First-principles data

rVV10 run on HfS2Se2Ti [P2/m] finished: bulk elastic modulus = 38 GPa
SevenNet-l3i5+D3(BJ) (machine-learned potential) run on tin platinum oxide (SnPt2O6) [C2/m] finished: bulk elastic modulus = 67 GPa
DFT (PBEsol) run on PbSe2Sn2Te [P3m1] finished: bulk elastic modulus = 51 GPa
DFT (PBEsol) run on magnesium zinc selenide (MgZnSe2) [Cmmm] finished: bulk elastic modulus = 51 GPa
DFT (PBEsol) run on strontium calcium selenide (Sr3CaSe4) [Pm-3m] finished: bulk elastic modulus = 47 GPa
EAM (force field) run on Pt2AuPd5 intermetallic [I4/mmm] finished: bulk elastic modulus = 225 GPa
PET-OMAD-S (machine-learned potential) run on lithium magnesium bismuth arsenide (Li2Mg2BiAs) [P-4m2] finished: bulk elastic modulus = 38 GPa
MACE-MPA-0 (machine-learned potential) run on GeLaORh [P4/nmm] finished: bulk elastic modulus = 108 GPa
DFT (PBEsol) run on MoWRh6Al4 [I4/mmm] finished: bulk elastic modulus = 243 GPa
r²SCAN+rVV10 run on manganese vanadium tin selenide (MnVSn2Se8) [P-1] (remark: not the ground state) finished: bulk elastic modulus = 37 GPa
MACE-MPA-0 (machine-learned potential) run on IK2O6Y [Fm-3m] finished: bulk elastic modulus = 110 GPa
PET-OMat-S (machine-learned potential) run on TiNbMoAl intermetallic [P4mm] finished: bulk elastic modulus = 148 GPa
MACE-MPA-0 (machine-learned potential) run on Y6MnAs2 [P-62m] finished: bulk elastic modulus = 58 GPa
SG4 run on Na2SbScSe4 [P2/m] finished: bulk elastic modulus = 43 GPa
DFT (PBEsol) run on BaSrIrGa intermetallic [Cm] finished: bulk elastic modulus = 24 GPa
DFT (PBEsol) run on Pt2CuIn intermetallic [P4/mmm] finished: bulk elastic modulus = 199 GPa
MACE-MPA-0 (machine-learned potential) run on Fe4Pd3Pt2 intermetallic [Imm2] finished: bulk elastic modulus = 179 GPa
MACE-MPA-0 (machine-learned potential) run on hafnium germanate [I41/amd] finished: bulk elastic modulus = 199 GPa [experiment: HfGeO4 (I41/a): bulk modulus 242 GPa (high-pressure angle-dispersive powder X-ray diffraction)]
hybrid DFT (HSE06) run on NiPtAl [Pnma] finished: bulk elastic modulus = 199 GPa
PET-OMat-S+D3(BJ) (machine-learned potential) run on rubidium gold selenide (RbAu3Se2) [P-3m1] (remark: doubtful: it relaxed to a cell whose proportions differ from the given one's by over 8%) finished: bulk elastic modulus = 18 GPa
DFT (PBEsol) run on Mg2HgZnS4 [I-42m] finished: bulk elastic modulus = 63 GPa
DFT (PBEsol) run on Ti4CrGa3 [I4/mmm] finished: bulk elastic modulus = 143 GPa
MACE-MPA-0 (machine-learned potential) run on SrRh2Ga2 intermetallic [P4/nmm] finished: bulk elastic modulus = 82 GPa
DFT (PBEsol) run on Co4PtNi [P6/mmm] finished: bulk elastic modulus = 240 GPa
PET-MAD-S 1.6 (machine-learned potential) run on Ca2PdIn8 [P4/mmm] finished: bulk elastic modulus = 47 GPa
DFT (PBEsol) run on BiGaO6Te [P312] finished: bulk elastic modulus = 144 GPa
Stillinger-Weber (force field) run on cadmium zinc telluride (CdZnTe2) [I-42d] finished: bulk elastic modulus = 48 GPa
MACE-MPA-0 (machine-learned potential) run on lanthanum yttrium bismuth antimonide (La2Y3Bi4Sb) [Imm2] finished: bulk elastic modulus = 49 GPa
DFT (r2SCAN) run on IrCo4Pt [P-3m1] finished: bulk elastic modulus = 239 GPa
DFT (PBEsol) run on barium iridium phosphide (BaIr8P4) [I4/m] finished: bulk elastic modulus = 227 GPa
SevenNet-l3i5 (machine-learned potential) run on In5As2Sb3 [Cm] finished: bulk elastic modulus = 41 GPa
hybrid DFT (HSE06) run on Y3Pd2Al7 intermetallic [R-3m] finished: bulk elastic modulus = 97 GPa